Simulation summary

compound & space group & case & functional & cell volume per atom [Å³ per atom] & experiment \\
\hline
α-Rh2O3 & - & spin polarization neglected & PBE & 10.8 & - \\
Fe5O8 & P-1 & - & r2SCAN+U & 10.2 & - \\
rhombohedral Ni3Li2AsO8 & R-3 & - & r2SCAN+U & 9.6 & - \\
Gd2Rh6B & P4/mmm & - & r2SCAN & 15.5 & - \\
monoclinic Ni2Mg3O6 & C2 & - & r2SCAN & 9.6 & - \\
monoclinic Hf3As & C2/c & - & r2SCAN & 19.9 & volume 19.83 Å³/atom (diffraction) \\
triclinic Sn2PbRa2S5 & P-1 & - & r2SCAN+rVV10 & 28.9 & - \\
cubic Ni16Mn6P7 & Fm-3m & - & r2SCAN & 11.2 & volume 11.57 Å³/atom (diffraction) \\
tetragonal AlF3 & I4/mcm & - & r2SCAN & 11.3 & AlF3 (R-3c): volume 10.90 Å³/atom (diffraction) \\
Ag3CoF6 & C2/m & - & r2SCAN+U & 13.4 & - \\
tetragonal VFeCl2F4 & P4_2nm & - & r2SCAN+U & 15.1 & - \\
cubic PdBiSe & P2_13 & - & r2SCAN & 22.9 & - \\